Calculated properties

formula  symmetry  system  theory  remark  result  observed
rhombohedral SrGeH6  R-3m  -  PET-OMAD-S (machine-learned potential)  -  cell volume per atom 10.0 A^3/atom  -
A15 Ta3Au  -  titanium replacing gold, 1 in every 8 substituted  r²SCAN  -  DOS within ~0.4 eV of E_F 0.973 states/eV per atom  -
hexagonal Mg3Ag3Sn  P63/m  neutral vacancy on the tin sublattice, pure-element reservoirs, 28-atom supercell  GGA-PBEsol  -  defect formation energy 1.23 eV  -
chalcopyrite AgGaSe2  -  -  PET-MAD-S 1.6+D3(BJ) (machine-learned potential)  -  Hill-averaged shear modulus G_H 16.03 GPa; VRH-averaged elastic modulus E 43.89 GPa; elastic tensor component C11 74.56 GPa; elastic tensor component C12 51.07 GPa; elastic tensor component C13 48.11 GPa; elastic tensor component C33 61.50 GPa  C11 80.1 GPa (inelastic neutron scattering), C12 51.6 GPa (inelastic neutron scattering), C13 52.6 GPa (inelastic neutron scattering), C33 70.7 GPa (inelastic neutron scattering)
tetragonal Na2PdH4 (1 0 0)  I4/mmm  13.1 Å thick film  HISS  doubtful: it includes the strain energy of another functional's geometry  surface energy 0.35 J/m2  -
Hf2TiSe2Te4  -  neutral vacancy on the hafnium sublattice in a sheet, periodic cell with 27 atoms  v2-sregTM  doubtful: the average over energy may be far from the value at the Fermi level itself, and can even change the other way  DOS within ~0.4 eV of E_F 0.272 states/eV per atom  -
tetragonal Cr6N2AsP  I-42m  -  LDA  -  DOS within ~0.4 eV of E_F 1.024 states/eV per atom; largest single-site spin moment (m_max) 0.000 Bohr magnetons  -
cubic Fr2NaRhF6  Fm-3m  -  HSE  -  calculated widest DOS gap near the Fermi level E_F 4.352 eV; calculated energy gap between occupied and unoccupied states 4.352 eV  -
tetragonal Rb2Al3  I4/mmm  -  GGA-PBEsol  -  E_f 0.07 eV per atom  -
PtAl2  -  (311) film, about 7 Å thick  SOGGA  -  DOS within ~0.2 eV of E_F 0.529 states/eV per atom  -
MgZrAg  P4/nmm  -  HSE  -  calculated bandgap energy 0.00 eV  -
Sc2CuGa3  P3m1  (11-20) surface, 4.2 Å film  HISS  -  DOS within ~0.2 eV of E_F 0.503 states/eV per atom  -